DFT results

Measurements on CaSi2 (P-3m1) find a volume of 22.25 Å³/atom (diffraction). PBEsol gives calcium disilicide (I4/mmm, no. 139) a cell volume per atom of 22 Å^3/atom.
LDA predicts that lead(IV) sulfide (P4₂/mnm, no. 136) has a cell volume per atom of 26 Å^3/atom.
Measurements on RbCl (Fm-3m) find a volume of 35.63 Å³/atom (diffraction). r²SCAN predicts that rock-salt rubidium chloride has a cell volume per atom of 36 Å^3/atom.
PBE gives CaZn3O4 (P-43m) a cell volume per atom of 14 Å^3/atom.
PBEsol gives GaBAs2 (R3m) (+1.5% uniaxial strain along [0001]) a cell volume per atom of 18 Å^3/atom.
LDA predicts that WVN₂ (P6̄m2, no. 187) has a cell volume per atom of 9 Å^3/atom.
Measurements on SiO2 (P3121) find a volume of 12.62 Å³/atom (diffraction). non-SCC DFTB (tight binding) gives β-cristobalite silica (I4̄2d, no. 122) a cell volume per atom of 14 Å^3/atom.
Experiment gives unstrained LiCl (Fm-3m) a volume of 17.00 Å³/atom (diffraction). r²SCAN predicts that rock-salt LiCl (Fm-3m) (-1.5% biaxial strain in the (110) plane) has a cell volume per atom of 16 Å^3/atom.
When ScPt (Pm-3m) is measured, the volume is 17.45 Å³/atom (diffraction). LDA gives CsCl-type ScPt a cell volume per atom of 17 Å^3/atom.
Measurements on PdCu (Pm-3m) find a volume of 13.34 Å³/atom (diffraction). r²SCAN predicts that B2 PdCu has a cell volume per atom of 13 Å^3/atom.
Experiment gives unstrained Cs2AgSbCl6 (Fm-3m) a volume of 30.32 Å³/atom (213 K, diffraction). WC predicts that elpasolite cesium silver antimony chloride (+2.4% (111) biaxial strain) has a cell volume per atom of 30 Å^3/atom.
Experiment gives unstrained NbB (Cmcm) a volume of 11.39 Å³/atom (diffraction). PBEsol gives CrB-type niobium monoboride (Cmcm, no. 63) (+1% [010] uniaxial strain) a cell volume per atom of 11 Å^3/atom.
When unstrained Zr2Ni (I4/mcm) is measured, the volume is 18.32 Å³/atom (diffraction). EAM (force field) predicts that Zr₂Ni (I4/mcm, no. 140) (-1.2% [100] uniaxial strain) has a cell volume per atom of 18 Å^3/atom.
When TaN (P63/mmc) is measured, the volume is 9.89 Å³/atom (diffraction). PET-OMat-S (machine-learned potential) predicts that TaN (P63/mmc) has a cell volume per atom of 11 Å^3/atom.
Experiment gives unstrained Pd (Fm-3m) a volume of 14.75 Å³/atom (diffraction). GFN1-xTB (tight binding) predicts that Pd (Fm-3m) (-3% biaxial strain in the (001) plane) has a cell volume per atom of 16 Å^3/atom.
Measurements on unstrained Ag (Fm-3m) find a volume of 17.05 Å³/atom (293 K, diffraction). PBE predicts that silver (-1.5% (001) biaxial strain) has a cell volume per atom of 18 Å^3/atom.
In the lab, YB2 (P6/mmm) at ambient pressure shows a volume of 11.98 Å³/atom (diffraction). PBE predicts that AlB2-type YB2 (P6/mmm) (at 6 GPa) has a cell volume per atom of 12 Å^3/atom.
Experiment gives NaRhO2 (R-3m) a volume of 10.75 Å³/atom (diffraction). PBE predicts that O3-NaRhO₂ (R3̄m, no. 166) has a cell volume per atom of 11 Å^3/atom.
Measurements on BN (F-43m) at ambient pressure find a volume of 5.91 Å³/atom (diffraction). PBEsol gives zinc-blende boron nitride (under 4 GPa pressure) a cell volume per atom of 6 Å^3/atom.
Experiment gives CdAs2O6 (P-31m) at ambient pressure a volume of 10.91 Å³/atom (293 K, diffraction). PBEsol gives cadmium metaarsenate (P3̄1m, no. 162) (under 3 GPa pressure) a cell volume per atom of 11 Å^3/atom.
Experiment gives IrO2 (P42/mnm) at ambient pressure a volume of 10.68 Å³/atom (diffraction). r²SCAN predicts that IrO2 (P42/mnm) (at 3 GPa) has a cell volume per atom of 11 Å^3/atom.
Measurements on ScS (Fm-3m) at ambient pressure find a volume of 17.23 Å³/atom (diffraction). MACE-MPA-0 (machine-learned potential) predicts that NaCl-type scandium monosulfide (under 8 GPa pressure) has a cell volume per atom of 17 Å^3/atom.
Experimentally, NaInSe2 (R-3m) has a volume of 23.79 Å³/atom (diffraction). PBE+rVV10L predicts that NaInSe₂ (R3̄m, no. 166) has a cell volume per atom of 24 Å^3/atom.
GFN1-xTB (tight binding) gives ordered CuI₀.₂₅Br₀.₇₅ (P4̄3m, no. 215) a cell volume per atom of 26 Å^3/atom.
Measurements on KNaTe (Pnma) find a volume of 33.78 Å³/atom (diffraction). PBEsol predicts that KNaTe (P4/nmm, no. 129) has a cell volume per atom of 34 Å^3/atom.
PBE predicts that Mg₃Be (P6₃/mmc, no. 194) has a cell volume per atom of 19 Å^3/atom.
When CdSe (P63mc) at ambient pressure is measured, the volume is 28.05 Å³/atom (diffraction). rSCAN predicts that cadmoselite (cadmium selenide) (under 2 GPa pressure) has a cell volume per atom of 28 Å^3/atom.
Experimentally, unstrained LuAu (Pm-3m) has a volume of 21.35 Å³/atom (diffraction). PBEsol predicts that B2 LuAu (+1.5% (001) biaxial strain) has a cell volume per atom of 21 Å^3/atom.
In experiments on LiAg (Pm-3m), the volume is 15.90 Å³/atom (diffraction). PBE gives LiAg (P6̄m2, no. 187) a cell volume per atom of 17 Å^3/atom.
When SrGaSiH (P3m1) is measured, the volume is 19.00 Å³/atom (diffraction). PBEsol predicts that SrGaSiH (P3m1, no. 156) has a cell volume per atom of 18 Å^3/atom.
As measured, unstrained NiS (P63/mmc) has a volume of 13.71 Å³/atom (300 K, diffraction). MACE-MPA-0 (machine-learned potential) predicts that alpha-nickel(II) sulfide (-2.4% [11̄00] uniaxial strain) has a cell volume per atom of 13 Å^3/atom.
PBE predicts that Ag₃Pd (Pm3̄m, no. 221) has a cell volume per atom of 17 Å^3/atom.